Simulation summary

formula  space group  theory  formation energy [eV/atom]  measured
orthorhombic ZrMoN₂  Pnma  r2SCAN  -1.16  -
monoclinic potassium niobate  P2₁/c  PBEsol  -2.56  KNbO3 (orthorhombic perovskite, Amm2): formation enthalpy = -1336 kJ/mol (powder, 298 K, oxide melt solution calorimetry with thermochemical cycle)
cubic Pt₂HfIn  Fm3̄m  PBEsol  -0.81  -
triclinic HoSbO₄  P1̄  r²SCAN+rVV10  -2.73  -
monoclinic TlBiTiO₄  P2₁/c  r2SCAN  -2.06  -
HgSi7(P2O7)8  P-3  r2SCAN  -2.36  -
monoclinic LaBeB₃O₇  Pc  HSE06  -2.90  -
tetragonal TiVC₂  P4/nmm  r2SCAN  -0.74  -